Simulation summary

PbCaSe$_{2}$ [P4/mmm] was studied in DFT (PBEsol), where its formation energy equals -1.29 eV per atom. Within PBEsol+D3(BJ), AlLiC [F$\bar{4}$3m] is found to have a hole mass (harmonic mean over directions) of 0.429 m_e. Within HSE06+D3(BJ), white P [P$\bar{1}$] is found to have a volume of 23.3 Å³ per atom. In experiments on P (P-1), the volume is 26.47 Å³/atom (158 K, diffraction). Y6CrIn2N3 [C2/m] was studied in SOGGA, where its formation energy equals -0.92 eV per atom. PdIr [P$\bar{6}$m2] was studied in HSE12, where its volume equals 14.3 Å³ per atom. Within DFT (PBEsol), V$_{4}$NbGe [Cmmm] is found to have a formation energy of -0.15 eV per atom. Zn$_{3}$CdS$_{3}$Te [P3m1] was studied in r2SCAN+rVV10, where its hole mass (harmonic mean over directions) equals 0.313 m_e. Fe$_{2}$YMg$_{2}$ [I4/mmm] was studied in SevenNet-0 (machine-learned potential), where its shear modulus (Hill average) equals 7.06 GPa, its Young's modulus (Hill average) equals 20.21 GPa, its elastic constant C11 equals 59.10 GPa, its elastic constant C12 equals 50.72 GPa, its elastic constant C13 equals 46.23 GPa and its elastic constant C33 equals 49.58 GPa. Within DFT-LDA, SnSi$_{2}$Ge$_{3}$ [P3m1] (remark: without LO-TO splitting) is found to have a highest zone-center phonon frequency of 393 cm⁻¹. Zn$_{3}$Cd$_{2}$S$_{2}$Se$_{3}$ [R3m] ((11$\bar{2}$0) plane strained biaxially by -1%) was studied in HSE06 hybrid DFT, where its lattice constant c equals 49.78 Å, its density equals 5.040 g/cm³, its mean distance to the nearest neighbour equals 2.442 Å, its shortest distance from Cd to its first shell of neighbours equals 2.514 Å, its longest distance from Cd to its first shell of neighbours equals 2.625 Å and its strain normal to the (11-20) plane equals 0.875 %. Within GFN1-xTB (tight binding), PbGe$_{7}$ [R3] is found to have an elastic constant C33 of 84.87 GPa, an elastic constant C44 of 29.85 GPa, a Poisson's ratio (Hill average) of 0.336, a longitudinal speed of sound in a polycrystal of 3.828 km/s, a transverse speed of sound in a polycrystal of 1.901 km/s and an elastic Debye temperature of 220.6 K. Within HSE06 hybrid DFT, TaLu$_{6}$O$_{12}$ [R$\bar{3}$] is found to have a calculated band gap of 0.00 eV. Within LDA (VWN), Y2AuO2 [I4/mmm] is found to have a density of states within about 0.2 eV of the Fermi level of 0.198 states/eV per atom. Within MS-B86bl, PtIrLa [Imma] (remark: doubtful: it includes the strain energy of another functional's geometry) is found to have a formation energy of -0.89 eV per atom. Within r2SCAN meta-GGA, TiW$_{2}$Ta$_{2}$ [C2/m] is found to have a formation energy of -0.01 eV per atom. Within r2SCAN meta-GGA, InHgPS [R3m] is found to have a volume of 25.8 Å³ per atom.